DFT results

orthorhombic CaHg2 (space group Imma, #74) was studied in hybrid DFT (HSE06) (remark: doubtful), where its volume equals 25.8 Å³ per atom.
tetragonal MnRh2Al3 (space group P4/mmm, #123) (-0.75% (001) biaxial strain) was studied in HISS, where its volume equals 13.6 Å³ per atom.
β′-MoO3 was studied in DFT (r2SCAN), where its volume equals 13.4 Å³ per atom. In the lab, MoO3 (P21/c) shows a volume of 13.18 Å³/atom (diffraction).
Within DFT (r2SCAN), monoclinic ordered Mg0.6Zn0.4O (space group C2/m, #12) (+0.75% (010) biaxial strain) is found to have a volume of 9.6 Å³ per atom.